First-principles data

Si5Sn (C2/m, No. 12) was studied in DFT-r2SCAN, where its unit-cell parameter a equals 17.41 Å, its unit-cell parameter b equals 3.971 Å, its lattice parameter c equals 7.951 Å, its ρ_calc equals 3.216 g cm⁻³, its ⟨dNN⟩ equals 2.388 Å and its angle β between the conventional lattice vectors a and c equals 103.2 deg.
Within r2SCAN+rVV10, PS3Sn (R-3, No. 148) is found to have a unit-cell parameter a of 6.586 Å, a lattice parameter c of 19.22 Å, a ρ_calc of 3.393 g cm⁻³, a ⟨dNN⟩ of 2.208 Å, a shortest bond length from P to its first coordination sphere of 2.034 Å and a longest P bond length in the first coordination shell of 2.210 Å. Measurements on PS3Sn (monoclinic, first modification) find a density of 3.54 g/cm³.
Within DFT-r2SCAN, InAlP2 (P-4m2) (+1.5% biaxial strain in the (110) plane) is found to have a unit-cell parameter a of 4.013 Å, a lattice parameter c of 5.775 Å, a ρ_calc of 3.640 g cm⁻³, a ⟨dNN⟩ of 2.436 Å, a shortest bond length from Al to its first coordination sphere of 2.399 Å and a longest Al bond length in the first coordination shell of 2.399 Å.
Within HSE06+D3, tetragonal CHN (I4mm) (at 6 GPa) is found to have a unit-cell parameter a of 3.738 Å, a lattice parameter c of 4.103 Å, a ρ_calc of 1.565 g cm⁻³, a ⟨dNN⟩ of 1.104 Å, a shortest bond length from C to its first coordination sphere of 1.082 Å and a longest C bond length in the first coordination shell of 1.148 Å. When CHN (phase I (tetragonal, high-temperature), I4mm) at ambient pressure is measured, a = 4.63, c = 4.34 Å (diffraction).
F8HgSb2 (C2/m, No. 12) was studied in DFT-r2SCAN (remark: doubtful: two programs disagree under PBEsol), where its unit-cell parameter a equals 10.01 Å.
HfSnPt2Se8 (P2/m) was studied in r2SCAN+rVV10, where its unit-cell parameter a equals 6.388 Å, its unit-cell parameter b equals 3.759 Å, its lattice parameter c equals 11.87 Å, its ρ_calc equals 7.686 g cm⁻³, its ⟨dNN⟩ equals 2.557 Å and its angle β between the conventional lattice vectors a and c equals 90.00 deg.
cotunnite-type CaH2 (Pnma, No. 62) was studied in DFT-r2SCAN, where its unit-cell parameter a equals 5.895 Å, its unit-cell parameter b equals 3.559 Å, its lattice parameter c equals 6.772 Å, its ρ_calc equals 1.968 g cm⁻³, its ⟨dNN⟩ equals 2.290 Å and its shortest interatomic distance involving Ca equals 2.241 Å. In experiments on it, a = 5.945, b = 3.592, c = 6.805 Å (powder X-ray diffraction, on the paper's own axes) and the density is 1.902 g/cm³ (orthorhombic).
F6Tl2V (Fm-3m, No. 225) (+0.8% uniaxial strain along [111]) was studied in DFT-PBEsol, where its unit-cell parameter a equals 8.498 Å, its ρ_calc equals 6.209 g cm⁻³, its ⟨dNN⟩ equals 2.104 Å, its shortest bond length from Tl to its first coordination sphere equals 3.007 Å, its longest Tl bond length in the first coordination shell equals 3.029 Å and its strain averaged over the two transverse directions equals -0.294 %.